r2SCANh predicts that zinc-blende AlP (-0.5% isotropic strain within the (110) plane) has an average volume per atom of 20.3 Å³/atom.

PET-OMAD-S (machine-learned potential) predicts that tetragonal MgRb2Sb2Sr (P-4m2) has an average volume per atom of 38.4 Å³/atom.

HSE06+D3 gives α-As2Te3 (C2/m) (-1% biaxial strain in the (001) plane) an average volume per atom of 28.1 Å³/atom. In experiments on unstrained As2Te3 (C2/m), the volume is 28.47 Å³/atom (diffraction).

r2SCAN+D3(BJ)-ATM predicts that trigonal Hg2MgS6Zn3 (P3m1) has an average volume per atom of 21.8 Å³/atom.

optB86b-vdW predicts that LaPd2Cd (R-3m) has an average volume per atom of 21.7 Å³/atom.

r²SCAN gives rhombohedral AsBr6K2Tl (R3) an average volume per atom of 36.3 Å³/atom.

r²SCAN gives post-perovskite CaO3Sn (under uniaxial strain of +1% in the [100] direction) an average volume per atom of 12.3 Å³/atom. In the lab, unstrained CaO3Sn (Pm-3m) shows a volume of 10.97 Å³/atom (diffraction).

PET-MAD-S 1.6 (machine-learned potential) gives trigonal HfLaO6Sb (P312) an average volume per atom of 14.4 Å³/atom.

r²SCAN predicts that hexagonal NiRu5 (P-6m2) (under uniaxial strain of +3.6% in the [1-100] direction) has an average volume per atom of 13.3 Å³/atom.

GGA-PBEsol gives hexagonal Al2Y (P6/mmm) (-2% isotropic strain within the (0001) plane) an average volume per atom of 20.1 Å³/atom.

PET-MAD-S 1.6 (machine-learned potential) gives tetragonal BaSe3 (P-421m) (under uniaxial strain of +3.6% in the [100] direction) an average volume per atom of 29.1 Å³/atom. Experimentally, unstrained BaSe3 (P-421m) has a volume of 28.15 Å³/atom (diffraction).

SevenNet-0 (machine-learned potential) gives tetragonal AuC2K (P4/mmm) an average volume per atom of 24.9 Å³/atom.

HISS+SOC gives orthorhombic AlAsInSb (Pmm2) an average volume per atom of 28.1 Å³/atom.

PET-MAD-S 1.6 (machine-learned potential) gives CuSnP2 (I-42d) an average volume per atom of 21.1 Å³/atom.

GGA-PBEsol gives Fe2ZnGaAl2 (Amm2) an average volume per atom of 12.5 Å³/atom.

r²SCAN predicts that trigonal Cu3RbSeTe (P3m1) has an average volume per atom of 29.4 Å³/atom.